DFT results

Ba2SbTaO6 (#123)
functional: PBEsol
N(E) within ~0.2 eV of E_F: 0.119 states/eV per atom

spinel MgRh2O4 (#227)
functional: PBEsol
V/N: 11.1 Å³ per atom
measured: volume 11.08 Å³/atom (diffraction)

Fe4Co3Pt (#123), (100) plane strained biaxially by -1%
functional: PBE
V/N: 12.2 Å³ per atom

PtCoNi2 (#160)
functional: PBE
ħω_p,c: 5.029 eV
directionally averaged resistivity–mean free path product: 5.907 10⁻¹⁶ Ω m²
product of resistivity and electron mean free path in the ab plane: 4.998 10⁻¹⁶ Ω m²
out-of-plane (c-axis) ρλ product: 9.284 10⁻¹⁶ Ω m²

WMoS4 (#6)
functional: LDA
directional harmonic mean hole mass ⟨1/m_h*⟩⁻¹: 0.666 m₀

TiSn3S8 (#166), uniaxial strain ∥ [1-100]: -1%
functional: HSE06
computed E_g^dir: 1.436 eV

GeSi5 (P3m1)
functional: LDA
directional harmonic mean hole mass ⟨1/m_h*⟩⁻¹: 0.190 m₀

Ta2O5 (#65), uniaxial strain ∥ [100]: +3%
functional: PBE
remark: doubtful
m_e*: 0.41 m₀

Ga2Se2Te, free-standing 2D crystal
functional: LDA (VWN)
N(E) within ~0.2 eV of E_F: 0.287 states/eV per atom

ScInN2 (#8)
functional: LDA
computed bandgap: 1.47 eV

Co3Fe (#123)
functional: PBEsol
remark: not the ground state; doubtful: it includes the strain energy of another functional's geometry
ΔE_f: 0.11 eV/atom

CoNi3 (#139), uniaxial strain ∥ [001]: +1%
functional: LDA
N(E) within ~0.2 eV of E_F: 1.298 states/eV per atom
mean magnitude of the group velocity on the Fermi surface: 2.533 10⁵ m/s
spin polarization around the Fermi energy: -73.01 %
max. atomic spin moment m_s: 1.627 Bohr magnetons
measured: unstrained CoNi3 (Fm-3m): ordered moment 1.9 μB (for Co, neutron diffraction)